r2SCAN+U gives VBO3 (P21/m) a μ0M of 0.49 T. When VBO3 (R-3c) is measured, the saturation moment per atom is 0.362 μB (single crystal, static magnetisation).
DFT-r2SCAN gives LiAg2VO4 (I-4) an absolute value of the nuclear quadrupole coupling constant of vanadium of 0.185 MHz, a V NQR frequency ν_NQR (highest line) of 0.040 MHz, an EFG Vzz (O) of -2.03 ×10²¹ V/m², a ηQ(O) of 0.82, an absolute value of the nuclear quadrupole coupling constant of oxygen of 1.26 MHz and an O NQR frequency ν_NQR (highest line) of 0.342 MHz.